compound  space group  case  theory  remark  result  experimental value
tetragonal Co8Ta2TiW  P-4m2  under an applied pressure of 4 GPa  DFT (r2SCAN)  -  volumetric strain -1.724 %  -
trigonal BaBrO6Rh  P312  -  B1WC  -  theoretical smallest direct gap 2.000 eV  -
Na2AuGaF6  C2/m  -1% biaxial strain in the (100) plane  DFT (r2SCAN)  -  average volume per atom 14 Å3/atom  -
RuIrCu3Al5  Cm  -  hybrid DFT (HSE06)  -  formation energy per atom -0.5 eV atom⁻¹  -
Cd2PbSiBi4  I-42m  -  GAM  -  theoretical E_g 0.0 eV  -
Nb6Cr5Ni  Immm  -1.2% uniaxial strain along [001]  DFT (r2SCAN)  -  unit cell dimension a 4.405 angstrom; cell length b 6.174 angstrom; cell length c 12.88 angstrom; theoretical density 8.305 g/cm³; mean distance to the closest neighbouring atom 2.635 angstrom; shortest Ni–neighbor distance in the first coordination shell 2.675 angstrom  -
triclinic CoH4K2O10Se2  P-1  -  DFT (PBEsol)  -  largest atomic spin magnetic moment 2.576 μB; median energy of optical transitions 8.146 eV  -
orthorhombic AsSSc3Se  Imm2  -  DFT (r2SCAN)  -  average volume per atom 20 Å3/atom  -
tetragonal AsBaCdF  P4/nmm  -  DFT (PBEsol)  -  electron effective mass m* 0.24 m₀  -
tetragonal HfPdSc2  P4/mmm  -  hybrid DFT (HSE06)  -  average volume per atom 21 Å3/atom  -
orthorhombic trinickel diselenide  Cmcm  -  PET-OMat-S (machine-learned potential)  -  formation energy per atom -0.2 eV atom⁻¹  Ni3Se2 (R32): formation enthalpy = -179.5 kJ/mol (298.15 K, direct reaction calorimetry)
trigonal Au2CoInSn  P3m1  nonmagnetic calculation  DFT (r2SCAN)  -  near-Fermi-level density of states (DOS, window half-width ≈ 0.4 eV) 0.701 states/eV per atom  -
C2H12Al2N2  P21/c  -  r2SCAN+D4+SOC  -  m_h* (harmonic average over directions) 1.752 m₀  -
tetragonal Nb3Ta4W  P4/mmm  uniaxial strain ∥ [100]: +1.6%  r2SCAN-L  -  theoretical E_g 0.0 eV  -
tetragonal Ag5Cl4F  I4/mmm  under biaxial strain of +2.4% in the (001) plane  DFT (r2SCAN)  -  lattice strain perpendicular to the (001) planes -2.100 %  -
BaSi2  P4332  +2.4% biaxial strain in the (001) plane, other dimensions held  hybrid DFT (HSE06)  -  mean distance to the closest neighbouring atom 2.784 angstrom; shortest Ba–neighbor distance in the first coordination shell 3.399 angstrom; longest Ba–X distance (X = first-shell neighbor) 3.460 angstrom  -
tetragonal GaGeTi10Zn8  I4/mmm  -  SG4  -  average volume per atom 15 Å3/atom  -
monoclinic ordered Cd0.6Mg0.4Se0.6Te0.2S0.2  Cm  -  DFT (r2SCAN)  -  average volume per atom 28 Å3/atom  -
V10Os  C2/m  -  hybrid DFT (HSE06)  -  formation energy per atom -0.2 eV atom⁻¹  -
orthorhombic Au2Bi2Cu3Ni  Amm2  -  hybrid DFT (HSE06)  -  near-Fermi-level density of states (DOS, window half-width ≈ 0.2 eV) 0.320 states/eV per atom  -
A15 IrTi3  Pm-3n  [001] axis strained by +2%, remaining dimensions unchanged  HSEsol  -  theoretical E_g 0.0 eV  unstrained IrTi3 (Pm-3n): band gap = 0 eV (a metal, no gap)
In2PbCl2Br2  C2/m  +2.4% biaxial strain in the (001) plane  r2SCAN+rVV10  -  theoretical smallest direct gap 2.030 eV  -
Y2Fe2In  Cmmm  -  SevenNet-l3i5 (machine-learned potential)  -  formation energy per atom -0.3 eV atom⁻¹  -
monoclinic Ag2CdS3SiTe  Pm  -  DFT (r2SCAN)  -  m_h* (harmonic average over directions) 0.781 m₀; energy relative to the Cm ordering 3.425 meV/atom  -
monoclinic Rb2Si3Te5  C2/m  -  vdW-DF-cx  -  average volume per atom 35 Å3/atom  -
orthorhombic ordered Ge0.4Si0.6  Imma  -  LAK  doubtful: it includes the strain energy of another functional's geometry  formation energy per atom 0.0 eV atom⁻¹  -
monoclinic Ag2S3Si  P2_1/c  -  DFT (r2SCAN)  -  electron effective mass m* 0.27 m₀  -
tetragonal ordered Hf0.2Ti0.8N  I4/mmm  -  rev-vdW-DF2  -  near-Fermi-level density of states (DOS, window half-width ≈ 0.2 eV) 0.422 states/eV per atom  -
tetragonal calcium titanium oxide  I4/m  using the PbTiO3 cell parameters  DFT (r2SCAN)  doubtful  electron effective mass m* 1.54 m₀  -
rhombohedral Cu2Ge3Se5  R-3m  -  DFT (PBEsol)  -  near-Fermi-level density of states (DOS, window half-width ≈ 0.2 eV) 0.277 states/eV per atom  -
Sr2LuSbO6  C2/m  -  hybrid DFT (HSE06)  -  theoretical E_g 5.4 eV  -
orthorhombic silicon monotelluride  Cmc2_1  initial structure: P21  r2SCAN+rVV10  -  K_0 28 GPa  -